Task: estimate the HSEsol result for SnSi₂Ge₃ (Cmc2₁, orthorhombic).
Answer: calculated E_g 0.7 eV

Task: estimate the MACE-MPA-0 (machine-learned potential) result for the In₂CO (11-20) surface (P3m1, trigonal) (film 3.7 angstroms in thickness).
Answer: specific surface energy 0.8 J m-2

Q: What does DFT (r2SCAN) give for Bi₄O₄IBr₃ (Pm, monoclinic)?
A: The theoretical density is 7.474 g/cm³, the average nearest-neighbor distance is 2.472 Å, the lattice parameter along the a axis is 7.477 Å, the cell parameter along the b axis is 3.952 Å, the length of lattice vector c is 9.523 Å and the β (conventional cell) is 90.34 degrees.

Task: estimate the HSE06@PBE result for a neutral P-on-As antisite in AlInAsP (Pmm2, orthorhombic) (32-site supercell).
Answer: calculated largest eigenvalue gap in the neighborhood of the Fermi level 1.828 eV and calculated HOMO-LUMO energy gap ΔE_HL 1.828 eV

Q: What does DFT-PBEsol give for FeAsS (P2₁/c, monoclinic)?
A: The lattice parameter along the a axis is 5.662 Å, the cell parameter along the b axis is 5.592 Å, the length of lattice vector c is 5.683 Å, the theoretical density is 6.490 g/cm³, the average nearest-neighbor distance is 2.223 Å and the β (conventional cell) is 112.2 degrees.
When it is measured, a = 5.761, b = 5.684, c = 5.767 Å (single crystal, 298 K, single-crystal X-ray diffraction, on the paper's own axes) and the density is 6.1 g/cm³ (arsenopyrite, specific gravity).

Q: What does DFT-PBEsol give for an isolated sheet of Janus PtSSe (2L) (remark: doubtful)?
A: The EA is 4.3 eV.

Task: estimate the WC result for RuFeBiTiO₆ (R3, rhombohedral).
Answer: heat of formation -1.6 eV/atom

Task: estimate the DFT-PBE result for the CuScS₂ (11-20) surface (P3m1, trigonal) (film 7.4 angstroms in thickness) (remark: doubtful: it includes the strain energy of another functional's geometry).
Answer: specific surface energy 0.5 J m-2